| Formula | Space group | System | measured | Method | Remark | Result |
|---|---|---|---|---|---|---|
| cubic perovskite RbCoF<sub>3</sub> | - | - | - | r²SCAN+U | - | average volume per atom 14 Å3/atom |
| Cs3Sb2Br9 | P-3m1 | - | a = 7.93, c = 9.716 Å | rev-vdW-DF2 | - | a 7.854 Å; c lattice constant 9.709 Å |
| Mg2 Si1 | Fm-3m | - | C44 46.4 GPa (300 K) | LAK | - | elastic constant C<sub>33</sub> 136 GPa; elastic constant C<sub>44</sub> 55.1 GPa; elastic constant C<sub>66</sub> 55.1 GPa |
| O4 P1 Yb1 | I4<sub>1</sub>/amd | - | a = 6.809, c = 5.964 Å (diffraction) | r²SCAN+rVV10 | - | a 6.797 Å; c lattice constant 5.959 Å |
| Sr(NO3)2 | Pa-3 | - | shear modulus 13.8 GPa (298 K, Hill average of single-crystal elastic constants), Young's modulus 30.9 GPa (293 K, Hill average of single-crystal elastic constants), Poisson's ratio 0.302 (298 K, Hill average of single-crystal elastic constants), C11 42.55 GPa (cubic, single crystal, 293 K), C12 29.21 GPa (293 K, ultrasonic) | HSEsol | - | modulus of elasticity in shear (isotropic) 13.4 GPa; isotropic Young's modulus 35.8 GPa; isotropic Poisson's ratio 0.334; elastic constant C<sub>11</sub> 47.2 GPa; elastic constant C<sub>12</sub> 30.4 GPa; elastic constant C<sub>13</sub> 30.4 GPa |
| Ga4 Ge1 Pb4 S12 | P-42<sub>1</sub>c | - | - | r²SCANh | - | formation energy from the elements -0.8 eV/atom |
| Si3 Y5 | P6<sub>3</sub>/mcm | - | a = 8.4, c = 6.3 Å (D8_8) | PBE | - | a 8.451 Å; c lattice constant 6.381 Å |
| Au2 Nb1 | P6/mmm | - | - | r²SCAN0 | - | formation energy from the elements -0.2 eV/atom |
| Cl1 O3 Rb1 | R3m | - | formation enthalpy -404 kJ/mol (298 K) | PBE | - | formation energy from the elements -0.7 eV/atom |
| In3 Yb1 | Pm-3m | - | - | AM05 | - | formation energy from the elements -0.4 eV/atom |
| LiBaF3 | Pm-3m | - | refractive index 1.544 (at 632.8 nm) | r²SCAN0 | of the electrons alone, at long wavelengths | refraction index 1.54; birefringence 0.000 |
| Bi2MnTe4 | R-3m | - | - | r²SCAN0 | in its own antiferromagnetic order | net magnetization 0.0 Bohr magnetons per atom |
| CuCrO2 | R-3m | - | C33 470 GPa (experimental value quoted from Aktas et al.) | BLYP | - | elastic constant C<sub>33</sub> 407 GPa; elastic constant C<sub>44</sub> 35.8 GPa; elastic constant C<sub>66</sub> 64.7 GPa |
| Al5 Co2 | P6<sub>3</sub>/mmc | - | a = 7.671, c = 7.608 Å (Al5 Co2 type) | r²SCANh | - | a 7.583 Å; c lattice constant 7.501 Å |
| hexagonal Laves phase LaOs<sub>2</sub> | - | - | LaOs2 (Fd-3m): volume 19.29 Å³/atom (diffraction) | LDA | - | average volume per atom 18 Å3/atom |
| β-RuP<sub>4</sub> | - | - | a = 4.713 Å (diffraction, on the paper's own axes) | r²SCAN | - | a 4.738 Å; length of lattice vector b 7.177 Å; c lattice constant 7.554 Å |
| Au1 Cl4 Rb1 | C2/c | using the r2SCAN-rVV10 relaxed structure | - | QSGW | - | calculated minimum vertical gap between the valence and conduction bands 5.44 eV |
| Cl3 In1 | C2/m | - | - | r²SCAN+D4 | - | average volume per atom 27 Å3/atom |
| half-Heusler HfPdSn | F-43m | - | - | r²SCANh | - | calculated energy gap 0.8 eV |
| spinel MnFe2O4 | Fd-3m | - | a = 8.5 Å | PBE+D3 | D3 may have made this false | a 8.393 Å |
| monoclinic GaTe | C2/m | - | volume 29.94 Å³/atom (diffraction) | HSE06 | - | average volume per atom 33 Å3/atom |
| Mo3 Ni2 O8 | P6<sub>3</sub>mc | - | - | r²SCAN | - | average volume per atom 11 Å3/atom |
| beta-GeS<sub>2</sub> | P2<sub>1</sub>/c | - | formation enthalpy -125 kJ/mol (at 298 K, by fluorine bomb calorimetry) | r²SCAN0 | - | formation energy from the elements -0.4 eV/atom |
| rock-salt RbI | Fm-3m | - | longitudinal speed of sound 2.245 km/s (298 K), transverse speed of sound 1.198 km/s (298 K), Debye temperature 115 K (calorimetric, fit at T near theta/2) | revTPSS | - | v<sub>L</sub> 2.13 km/s; transverse sound speed c<sub>T</sub> 1.19 km/s; Debye characteristic temperature 101 K |
| trirutile CoSb<sub>2</sub>O<sub>6</sub> | - | - | volume 11.14 Å³/atom (diffraction) | PBE+U | - | average volume per atom 12 Å3/atom |
| thiospinel CuRh<sub>2</sub>S<sub>4</sub> | - | - | - | AM05 | - | net magnetization 0.0 Bohr magnetons per atom |
| olivine-type Mg<sub>2</sub>GeSe<sub>4</sub> | - | with r2SCAN cell and atomic positions | band gap 2.02 eV (orthorhombic, single crystal) | HISS | - | calculated energy gap 2.8 eV |
| scheelite-type BaWO<sub>4</sub> | - | - | - | PBEsol | - | average volume per atom 16 Å3/atom |
| B6O | R-3m | - | - | r²SCAN | - | formation energy from the elements -0.7 eV/atom |
| wurtzite BeO | - | - | static permittivity 6.4 (ceramic, 298 K) | revPBE | - | static k value 8 |
| Eu1 F3 | Pnma | - | - | r²SCAN+rVV10 | - | net magnetization 1.5 Bohr magnetons per atom |
| Br3 Ga1 | P2<sub>1</sub>/c | - | - | PBE | - | a 9.582 Å; length of lattice vector b 6.461 Å; c lattice constant 12.039 Å; unit cell parameter beta 108.47 deg |